First-principles data

Compound & Space group & System & Method & Remark & Result & experiment \\
\hline
Ti-Cr compound Ti$_4$Cr & I4/m & - & AM05 & - & N(E) within ~0.2 eV of E$_F$ 1.415 states/eV per atom & - \\
Fr$_4$ZnAs$_2$ (francium zinc arsenide) & R$\bar{3}$m & - & DFT (PBEsol) & - & softest optical mode frequency at q = 0 (negative if unstable) 24.06 cm⁻¹ & - \\
Mo$_2$P$_3$ (molybdenum phosphide) & P$\bar{6}$m2 & - & rev-vdW-DF2 & - & volume per atom 15.6 A^3/atom & - \\
W3Mo3Al2 & Pmm2 & - & r2SCAN meta-GGA & - & ΔE$_f$ -0.17 eV atom⁻¹ & - \\
AlAuIn$_2$P$_2$Sb$_2$ & P1 & - & HSE06 hybrid DFT & doubtful: it includes the strain energy of another functional's geometry & ΔE$_f$ -0.18 eV atom⁻¹ & - \\
CdCu$_2$In$_2$S$_2$Se$_3$ & Cm & - & r2SCAN meta-GGA & - & softest optical mode frequency at q = 0 (negative if unstable) 36.87 cm⁻¹ & - \\
L12 InPt$_3$ & - & +0.75% [111] uniaxial strain & PET-OMAD-S (machine-learned potential) & without LO-TO splitting & ω$_{max}$(Γ) 184 cm⁻¹ & - \\
Sc$_2$InN$_3$ (scandium indium nitride) & P$\bar{3}$m1 & (0001) biaxial strain, ε$_∥$ = -3.6%, ε$_⊥$ = 0 & GW (G0W0 from r2SCAN) & - & calculated bandgap energy 1.88 eV & - \\
MgZrO3 & R-3c & - & DFT (PBEsol) & without LO-TO splitting & ω$_{max}$(Γ) 745 cm⁻¹ & - \\
GaIn6Sb2As5 & R3m & - & r2SCAN meta-GGA & - & volume per atom 29.6 A^3/atom & - \\
Sc5InAlN7 & R3m & - & PET-OMat-S+D3(BJ) (machine-learned potential) & without LO-TO splitting & ω$_{max}$(Γ) 669 cm⁻¹ & - \\
NbTi2RuN4 & P3m1 & on the lattice of NbMo2RuN4 & DFT (PBEsol) & - & mean NN distance 2.150 angstrom; average distance from the Ti site to its 6 nearest neighbors 2.155 angstrom & - \\
B$_2$GaP$_3$ & P3m1 & at 4 gigapascals & GW (G0W0 from r2SCAN) & - & calculated E$_g$ (direct) 2.177 eV & - \\
BaReN$_3$ (barium rhenium nitride) & Cmcm & - & r2SCAN+rVV10 & - & N(E) within ~0.2 eV of E$_F$ 0.322 states/eV per atom & - \\
YBiO3 & R3c & - & DFT-LDA & - & mean clamped-ion dielectric constant 5.313; isotropically averaged refractive index n(λ → ∞) 2.305; signed birefringence (n$_ε$ − n$_ω$) -0.044 & - \\
HfZrTiTe$_6$ (hafnium zirconium titanium telluride) & P3m1 & - & rVV10 & - & volume per atom 30.2 A^3/atom & - \\
ZnTe (zinc telluride) & - & under +4.5% shear between [110] and [001] & r2SCAN meta-GGA & - & softest optical mode frequency at q = 0 (negative if unstable) 171.2 cm⁻¹; mean clamped-ion dielectric constant 7.877; isotropically averaged refractive index n(λ → ∞) 2.807 & unstrained ZnTe (F-43m): electronic permittivity 7.28; unstrained ZnTe (cubic, F-43m): refractive index 2.684 (at 10000 nm) \\
Ti4PAsBiSb & P2/m & - & r2SCAN meta-GGA & - & average distance from the Ti site to its 6 nearest neighbors 2.697 angstrom & - \\
RuNi2Al3 & P4/mmm & - & MS-PBEl & - & N(E) within ~0.2 eV of E$_F$ 0.345 states/eV per atom & - \\
Nb-Pd compound Nb$_3$Pd & Pm$\bar{3}$n & with the lattice vectors of V$_3$Pd & r2SCAN meta-GGA & - & mean NN distance 2.461 angstrom; average distance from the Nb site to its 14 nearest neighbors 2.778 angstrom & - \\
BiMg$_2$SbSr & P3m1 & - & r2SCAN meta-GGA & - & direction-averaged hole mass m$_h$ (harmonic mean) 0.220 m₀; shear modulus (VRH average) 27.33 GPa; modulus of elasticity (Hill average) 66.61 GPa; elastic tensor component C$_{11}$ 78.36 GPa; elastic tensor component C$_{12}$ 23.95 GPa & - \\
LaAlGe (lanthanum aluminum germanide) & P6/mmm & with the lattice vectors of LaGaGe & r2SCAN meta-GGA & - & bulk resistivity at room temperature 47.1 μΩ cm & unstrained LaAlGe (body-centred tetragonal, LaPtSi type, I41md): resistivity 68 μΩ cm (single crystal, 300 K) \\
Li2GeSSe2 & Cmc21 & - & optB88-vdW & - & ΔE$_f$ -0.89 eV atom⁻¹ & - \\
CN$_2$TaW$_2$ & Cm & - & DFT-LDA & - & calculated bandgap energy 0.00 eV & - \\